HoHI2 in P63/mmc / r2SCAN+rVV10 / formation energy per atom -1.39 eV atom⁻¹
SnPtTb in P-62m / DFT-PBEsol / formation energy per atom -1.12 eV atom⁻¹
Ir2ScCa4ICl in I4/mcm / DFT-r2SCAN / formation energy per atom -1.04 eV atom⁻¹
Pt3Sb in Pm-3m / DFT-r2SCAN / formation energy per atom -0.09 eV atom⁻¹
HgAuK2C8 in P-6m2 / DFT-r2SCAN / formation energy per atom -0.14 eV atom⁻¹
Co4GeC13O13 in P-1 / r2SCAN+rVV10 / formation energy per atom -0.64 eV atom⁻¹
SnSi23O48 in C2/m / r2SCAN0 / formation energy per atom -2.89 eV atom⁻¹
PrPdGa2 in Cmcm / DFT-r2SCAN / formation energy per atom -0.80 eV atom⁻¹
RhSc2Te6 in P-31m / r2SCAN+D4 / formation energy per atom -0.79 eV atom⁻¹
Ca5O13P3 in P63/m / DFT-r2SCAN / formation energy per atom -3.06 eV atom⁻¹
TaOI2 in C2/m / r2SCAN+rVV10 / formation energy per atom -1.47 eV atom⁻¹
SnCd3Na2O6 in C2/m / DFT-r2SCAN / formation energy per atom -1.57 eV atom⁻¹
PdY2 in I4/mmm, spin-unpolarized / DFT-r2SCAN / formation energy per atom -0.55 eV atom⁻¹
AlFe5B4 in Pmmm / DFT-r2SCAN / formation energy per atom -0.27 eV atom⁻¹
SnSr3I2 in Immm / r2SCAN+rVV10 / formation energy per atom -1.35 eV atom⁻¹
NaTa2Si4N8 in Pnnm / DFT-r2SCAN / formation energy per atom -1.18 eV atom⁻¹
NiLa6Ca6Ge11 in P21/m / DFT-r2SCAN / formation energy per atom -0.78 eV atom⁻¹
In3SbSe3 in Pnma / r2SCAN+rVV10 / formation energy per atom -0.56 eV atom⁻¹
AlCa4Si3 in Imm2 / DFT-PBEsol / formation energy per atom -0.50 eV atom⁻¹
BiSrO2Cl in Cmcm / r2SCAN+rVV10 / formation energy per atom -2.30 eV atom⁻¹
CuGa2O4H in P21/m / r2SCAN+D4 / formation energy per atom -1.64 eV atom⁻¹
PtNi in P3m1 / DFT-r2SCAN / formation energy per atom -0.06 eV atom⁻¹; vs experiment: PtNi (P4/mmm): formation enthalpy = -0.096 eV/atom (298 K, calorimetry)
Sn5PbPd3 in P4/nmm / DFT-r2SCAN / formation energy per atom -0.31 eV atom⁻¹
AlTi4B5 in Cmcm / DFT (LDA) / formation energy per atom -0.93 eV atom⁻¹